- (0001)-oriented HgAsO3I surface in R-3, no. 148: r2SCAN+rVV10 ionization potential 6.44 eV
- Ta2O5 (tantalum(V) oxide) in Pmmn, no. 59: HSE06 volume 13.8 Å³ per atom [expt.: Ta2O5 (Pmmm): volume 12.73 Å³/atom (diffraction)]
- In14Ge6TeS28 in P-1, no. 2: r2SCAN density 4.43 g/cm³, energy above competing phases 100 meV/atom, cohesive energy 3.43 eV/atom
- TaAg3Te2Se2 in F-43m, no. 216: r2SCAN+rVV10 net moment 0.00 μB per atom
- Nb2Au2C (niobium gold carbide) in P-3m1, no. 164: r2SCAN net moment 0.00 μB per atom
- rhombohedral YOF in R-3m: r2SCAN bulk modulus 146 GPa
- Na-Pt-Ga compound NaPtGa2 in R-3m, no. 166, (0001) slab: r2SCAN surface energy 0.11 J/m²
- MnNb7S16 (manganese niobium sulfide) in Pmma, no. 51, (100) slab: r2SCAN+rVV10 work function 6.05 eV
- Ga3VO7 in R3m: HSE06 calculated band gap 5.00 eV
- MgMoN2 (magnesium molybdenum nitride) in P-6m2, no. 187, elements: metals: r2SCAN energy of the cheapest swap of two unlike atoms 4.98 eV
- V5B6 (vanadium boride) in Cmmm, no. 65, (101) slab: r2SCAN work function 4.64 eV
- BiRh2Te3 in Pc: r2SCAN calculated band gap 0.00 eV
- SD-Li2PO2N: r2SCAN hole self-trapping energy 0.87 eV, depth of the self-trapped hole's level 2.03 eV
- K2FeTiO4 in Pca21: r2SCAN+U shear modulus 21 GPa, Young's modulus 55 GPa
- In4S3Cl3 in P-31m, no. 162: an optimally tuned hybrid (PBE-based, with a spin-orbit correction) calculated excess of the least direct gap over the band gap, by the optimally tuned hybrid 0.00 eV
- Re2Zn4Te5O26 in P-3, no. 147: HSEsol calculated least direct gap 2.70 eV, calculated band gap with spin-orbit coupling 2.71 eV, density 6.13 g/cm³, energy above competing phases 60 meV/atom
- Ba-Rh-Pd-Bi compound BaRhPdBi2 in P21/m, no. 11: r2SCAN+rVV10 shear modulus 24 GPa, Young's modulus 66 GPa
- La3InB (lanthanum indium boride) in Pm-3m, no. 221, (110) slab: r2SCAN surface energy 0.79 J/m²
- antiperovskite Mg3AsN in Pm-3m, no. 221: r2SCANh energy of formation -0.91 eV per atom
- YBiO4 (yttrium bismuth oxide) in I41/a, no. 88: HSE06 calculated band gap 2.48 eV
- BaLa2O4 (barium lanthanum oxide) in R3m, no. 160: HSE06 volume 20.4 Å³ per atom
- Li2IrO3 (lithium iridate) in P-1, no. 2: HSE06 calculated least direct gap 1.61 eV, calculated band gap with spin-orbit coupling 1.52 eV [expt.: Li2IrO3 (C2/m): band gap 0.34 eV (optical conductivity onset)]
- Ba-Mn-Rh-Cu compound Ba4MnRh4Cu in P2/m, no. 10: r2SCAN density 5.60 g/cm³, energy above competing phases 34 meV/atom, cohesive energy 3.93 eV/atom, states at Fermi level 0.63 per eV per atom
- Zn2SbN3 (zinc antimony nitride) in Cc, no. 9, (010) slab: r2SCAN+rVV10 surface energy 1.82 J/m²
- PbGaF7 (lead gallium fluoride) in P21/c, no. 14: r2SCAN+rVV10 electrons' distance to the next band at their edge 1.00 eV, holes' least distance to the next band, among the states near their edge 0.00 eV, hole mass in the lightest direction 12.80 mₑ, hole mass in the heaviest direction 49.31 mₑ, distance from the holes' edge to the other spin's 0.00 eV, holes' distance to the next band at their edge 0.01 eV
- AgScTe2 (silver scandium telluride) in I-42d, no. 122: r2SCAN+rVV10 net moment 0.00 μB per atom
- NbO-type molybdenum mononitride: PBEsol density 8.10 g/cm³, energy above competing phases 109 meV/atom, states at Fermi level 0.41 per eV per atom [expt.: MoN (phase not stated): density 9180 kg/m³]
- La-Bi compound La5Bi3 in P63/mcm, no. 193, (0001) slab: r2SCAN (remark: on (0001), nearest to La) energy of CH4's fragments side by side in r2SCAN -0.92 eV
- Au2SiS3 in P-1, no. 2: r2SCAN bulk modulus 8 GPa
- K-Li-Au compound KLiAu in P4/nmm, no. 129: r2SCAN shear modulus 7 GPa, Young's modulus 18 GPa
- zavaritskite (bismuth oxide fluoride): HSE06 calculated least direct gap 4.53 eV [expt.: band gap 3.64 eV]
- RbKNb2O6 (rubidium potassium niobium oxide) in P4/mmm, no. 123: the study of doping limits (r2SCAN, against HSE06's band edges) p-type doping limit above the valence-band top 0.69 eV